DFT results

Crystal  Space group  Case  Method  Remark  Result  lab value
CrCu3  Pmmn, #59  under biaxial strain of +1% in the (001) plane  PBEsol  -  cell parameter a 4.232 Å; lattice parameter b 5.288 Å; unit cell dimension c 4.380 Å; volumetric mass density 8.223 g/cm^3; mean nearest-neighbor separation 2.520 Å; shortest Cu–X distance (X in the first shell) 2.511 Å  -
La3GeS2  C2/m  Immm order  r²SCAN  -  cell parameter a 7.388 Å; lattice parameter b 12.75 Å; unit cell dimension c 4.291 Å; volumetric mass density 5.584 g/cm^3; mean nearest-neighbor separation 3.008 Å  -
Cu3InSn3Bi  Pmm2, #25  at p = 4.5 GPa  PBEsol  -  cell parameter a 4.381 Å; lattice parameter b 8.027 Å; unit cell dimension c 4.672 Å; volumetric mass density 8.799 g/cm^3; mean nearest-neighbor separation 2.656 Å  -
Zr5MnSb3  P6_3/mcm, #193  treated as non-magnetic  r²SCAN  -  cell parameter a 8.645 Å; unit cell dimension c 5.794 Å; volumetric mass density 7.760 g/cm^3; mean nearest-neighbor separation 2.791 Å  -
chalcopyrite CuAlS2  -  under biaxial strain of +1% in the (110) plane  r²SCAN  -  cell parameter a 5.300 Å; unit cell dimension c 10.57 Å; volumetric mass density 3.461 g/cm^3; mean nearest-neighbor separation 2.278 Å; shortest Cu–X distance (X in the first shell) 2.314 Å; maximum distance from Cu to its first-shell neighbors 2.320 Å  unstrained CuAlS2 (I-42d): a = 5.323 Å, density 3.45 g/cm³
ordered GeS0.25Se0.5Te0.25  P2/m, #10  at p = 4.5 GPa  r²SCAN  -  cell parameter a 6.759 Å; lattice parameter b 3.925 Å; unit cell dimension c 6.785 Å; volumetric mass density 5.956 g/cm^3; mean nearest-neighbor separation 2.737 Å; shortest S–X distance (X in the first shell) 2.723 Å  -
CuAlSTe  C2, #5  -  r²SCAN  -  cell parameter a 8.039 Å; lattice parameter b 11.19 Å; unit cell dimension c 5.677 Å; volumetric mass density 4.597 g/cm^3; mean nearest-neighbor separation 2.387 Å  -
Sc4CdCu2Zn  R-3m  -  r²SCAN  -  cell parameter a 4.718 Å; unit cell dimension c 23.14 Å; volumetric mass density 5.412 g/cm^3; mean nearest-neighbor separation 2.829 Å; shortest Cd–X distance (X in the first shell) 2.925 Å; maximum distance from Cd to its first-shell neighbors 3.320 Å  -
Hf2V3Co  R-3m, #166  -  r²SCAN  -  cell parameter a 5.096 Å; unit cell dimension c 12.34 Å; volumetric mass density 10.21 g/cm^3; mean nearest-neighbor separation 2.671 Å; shortest Hf–X distance (X in the first shell) 2.955 Å; maximum distance from Hf to its first-shell neighbors 3.112 Å  -
Zn2SbNi3O8  R-3m  -  r²SCAN  not the ground state  cell parameter a 5.897 Å; unit cell dimension c 14.86 Å; volumetric mass density 6.196 g/cm^3; mean nearest-neighbor separation 1.974 Å  -
Nb2WMo4  Fmm2, #42  at p = 6 GPa  r²SCAN  -  cell parameter a 3.166 Å; lattice parameter b 4.488 Å; unit cell dimension c 31.35 Å; volumetric mass density 11.23 g/cm^3; mean nearest-neighbor separation 2.719 Å; shortest W–X distance (X in the first shell) 2.705 Å  -
Ca2IrZnC  P4/mmm, #123  at p = 10 GPa  r²SCAN  -  cell parameter a 4.850 Å; unit cell dimension c 3.794 Å; volumetric mass density 6.506 g/cm^3; mean nearest-neighbor separation 2.345 Å; shortest Ir–X distance (X in the first shell) 1.897 Å; maximum distance from Ir to its first-shell neighbors 1.897 Å  -
chalcopyrite ZnSiP2  I-42d  -  HSE06  -  cell parameter a 5.403 Å; unit cell dimension c 10.46 Å; volumetric mass density 3.379 g/cm^3; mean nearest-neighbor separation 2.285 Å; shortest Zn–X distance (X in the first shell) 2.380 Å; maximum distance from Zn to its first-shell neighbors 2.380 Å  a = 5.4, c = 10.441 Å (chalcopyrite, 298 K), density 3.39 g/cm³ (X-ray)
ordered Ga0.625Al0.375Se0.625S0.375  P3m1, #156  at p = 4.5 GPa  r2SCAN+D3(BJ)  -  cell parameter a 3.605 Å; unit cell dimension c 30.14 Å; volumetric mass density 4.507 g/cm^3; mean nearest-neighbor separation 2.366 Å; shortest Al–X distance (X in the first shell) 2.301 Å; maximum distance from Al to its first-shell neighbors 2.528 Å  -
ordered GeSe0.5Te0.5  R3m, #160  R3m configuration, 40% heteroatomic pairs  r2SCAN+rVV10  -  cell parameter a 3.943 Å; unit cell dimension c 23.86 Å; volumetric mass density 5.455 g/cm^3; mean nearest-neighbor separation 2.683 Å  -
Zr5TaSi4  P4/m, #83  -  r²SCAN  -  cell parameter a 6.976 Å; unit cell dimension c 3.734 Å; volumetric mass density 6.848 g/cm^3; mean nearest-neighbor separation 2.619 Å; shortest Si–X distance (X in the first shell) 2.437 Å; maximum distance from Si to its first-shell neighbors 2.852 Å  -
Pd8Al  I4/mmm, #139  -  r²SCAN  -  cell parameter a 8.279 Å; unit cell dimension c 3.875 Å; volumetric mass density 10.98 g/cm^3; mean nearest-neighbor separation 2.718 Å  -
RbMoBr6  R-3m  -  r²SCAN  -  cell parameter a 10.10 Å; unit cell dimension c 9.054 Å; volumetric mass density 4.117 g/cm^3; mean nearest-neighbor separation 2.650 Å  -
CoMnVS4  Cm, #8  up-up-down spin configuration  PBEsol  -  cell parameter a 11.59 Å; lattice parameter b 3.152 Å; unit cell dimension c 5.632 Å; volumetric mass density 5.219 g/cm^3; mean nearest-neighbor separation 2.238 Å  -
NbV3Mo2Si2  Pmm2, #25  +0.5% strain applied along the [010] axis  r²SCAN  -  cell parameter a 4.785 Å; lattice parameter b 4.918 Å; unit cell dimension c 4.784 Å; volumetric mass density 7.284 g/cm^3; mean nearest-neighbor separation 2.468 Å; shortest Mo–X distance (X in the first shell) 2.445 Å  -
AlB4N5  I-4m2, #119  -  HSE06  -  cell parameter a 2.635 Å; unit cell dimension c 19.10 Å; volumetric mass density 3.512 g/cm^3; mean nearest-neighbor separation 1.607 Å; shortest N–X distance (X in the first shell) 1.583 Å; maximum distance from N to its first-shell neighbors 1.591 Å  -
MgLa2ZrO6  R-3, #148  under biaxial strain of +0.5% in the (0001) plane  HSE06  -  cell parameter a 5.767 Å; unit cell dimension c 13.73 Å; volumetric mass density 6.163 g/cm^3; mean nearest-neighbor separation 2.139 Å; shortest O–X distance (X in the first shell) 2.083 Å; maximum distance from O to its first-shell neighbors 2.090 Å  -
SnZnGe2O6  R3, #146  R3 configuration, 100% heteroatomic pairs  r²SCAN  -  cell parameter a 5.241 Å; unit cell dimension c 13.27 Å; volumetric mass density 6.710 g/cm^3; mean nearest-neighbor separation 1.957 Å  -
FeCo4In5  P4/mmm, #123  -  PBEsol  -  cell parameter a 3.056 Å; unit cell dimension c 15.79 Å; volumetric mass density 9.745 g/cm^3; mean nearest-neighbor separation 2.668 Å  -
C14H24Ge2  C2/m  at 4 GPa  HSE06+D3  -  cell parameter a 13.03 Å; lattice parameter b 9.992 Å; unit cell dimension c 5.284 Å; volumetric mass density 1.716 g/cm^3; mean nearest-neighbor separation 1.131 Å; shortest H–X distance (X in the first shell) 1.077 Å  -
RuCo4Si5  Cmmm, #65  -  PBEsol  -  cell parameter a 3.896 Å; lattice parameter b 19.30 Å; unit cell dimension c 2.892 Å; volumetric mass density 7.287 g/cm^3; mean nearest-neighbor separation 2.375 Å  -
GeSiC  Ima2, #46  at p = 3 GPa  r²SCAN  -  cell parameter a 2.581 Å; lattice parameter b 5.233 Å; unit cell dimension c 11.79 Å; volumetric mass density 4.703 g/cm^3; mean nearest-neighbor separation 1.859 Å; shortest Si–X distance (X in the first shell) 1.911 Å  -
ordered MgZnSi0.5Ge0.5O4  Cm, #8  at p = 12 GPa  PBEsol  -  cell parameter a 10.19 Å; lattice parameter b 5.747 Å; unit cell dimension c 6.165 Å; volumetric mass density 4.839 g/cm^3; mean nearest-neighbor separation 1.777 Å; shortest Mg–X distance (X in the first shell) 1.881 Å  -
WNi2Si3  Pmc21  -  r²SCAN  -  cell parameter a 3.431 Å; lattice parameter b 8.642 Å; unit cell dimension c 5.183 Å; volumetric mass density 8.329 g/cm^3; mean nearest-neighbor separation 2.301 Å; shortest W–X distance (X in the first shell) 2.500 Å  -
Lu4Sc2IrO12  P1, #1  -  r²SCAN  -  cell parameter a 6.199 Å; lattice parameter b 6.229 Å; unit cell dimension c 6.292 Å; volumetric mass density 8.360 g/cm^3; mean nearest-neighbor separation 2.034 Å  -
MoCo3Pt4  I4/mmm, #139  -  r²SCAN  -  cell parameter a 3.801 Å; unit cell dimension c 15.37 Å; volumetric mass density 15.75 g/cm^3; mean nearest-neighbor separation 2.680 Å  -
SrAuO2  R-3m, #166  -  r²SCAN  -  cell parameter a 3.914 Å; unit cell dimension c 17.98 Å; volumetric mass density 6.609 g/cm^3; mean nearest-neighbor separation 2.062 Å  -